[AFQMC] zinc blende ScN (F-43m): bulk modulus = 144 GPa; vs lab value: ScN (Fm-3m): bulk modulus = 221 GPa (powder, synchrotron XRD in a diamond anvil cell to 53.9 GPa)
[mBEEF] Mg5PdAl (P4/mmm): density of states within about 0.4 eV of the Fermi level = 0.344 states/eV per atom
[DFT (LDA)] Ir3Zn (11-20) surface (P-6m2), d_slab = 6.8 Å: density of states within about 0.2 eV of the Fermi level = 1.354 states/eV per atom
[DFT (r2SCAN)] YbRu2Si2, slab model of the (100) surface, thickness ≈ 8 Å, Co substituted for the outermost Ru (remark: doubtful): work function = 4.25 eV
[hybrid DFT (HSE06)] RuPtAl4 (R-3m), silicon dopant on an aluminum site (4-fold site), 1 of 16 replaced (remark: doubtful: it includes the strain energy of another functional's geometry): substitution energy = 0.07 eV
[DFT-PBEsol] Sc3Zr (Pmmn): volume = 23.1 Å³ per atom
[DFT (r2SCAN)] In3GaP2As2 (R3m), Sb substituting for As (site 3 of 4), 1 in 12: substitution energy = 0.76 eV
[DFT-PBEsol] CaC4O4 (110) surface (I41/amd), d_slab = 9.7 Å: ionization energy = 6.82 eV
[SOGGA] CoAlGe (100) surface (P4/nmm), d_slab = 7.8 Å: magnetic moment = 0.00 μB per atom
[r2SCAN+D3(BJ)] Zr3TiSe8 (R-3m), 2D sheet, 2-layer stack: theoretical band gap = 0.34 eV
[HISS] Y2Sc4Sn3O2 (I4/mmm), (101) surface, 12.8 Å film (remark: doubtful: it includes the strain energy of another functional's geometry): surface energy = 1.16 J/m²
[DFT (LDA)] AgNi3In (C2/m): density of states within about 0.4 eV of the Fermi level = 1.010 states/eV per atom, largest spin moment on one atom = 0.001 μB
[DFT-PBEsol] SrSnGe (P3m1), In substituting for Sn, 1 in 9: theoretical gap between filled and empty levels = 0.000 eV
[hybrid DFT (HSE06)] BiInSb2Te6, 2D sheet: theoretical widest gap near the Fermi level = 0.641 eV, theoretical gap between filled and empty levels = 0.641 eV
[DFT-PBEsol] Y4Au5In (110) surface (P4/mmm), d_slab = 5.0 Å: density of states within about 0.2 eV of the Fermi level = 0.795 states/eV per atom
[hybrid DFT (HSE06)] Co2Pd3Ni3 (Cm), platinum dopant on a palladium site (next to 2 Co, 5 Ni and 5 Pd), 1 of 9 replaced: density of states within about 0.4 eV of the Fermi level = 0.287 states/eV per atom, spin polarisation near the Fermi level = -26.62 %, net spin moment of the cell = 25.09 μB, largest spin moment on one atom = 2.297 μB